We ran PBEsol on strontium nitride chloride (Sr2NCl) (R-3m, #166) and found that its mean atomic volume is 22 Å³ per atom. In the lab, it shows a volume of 22.81 Å³/atom (diffraction).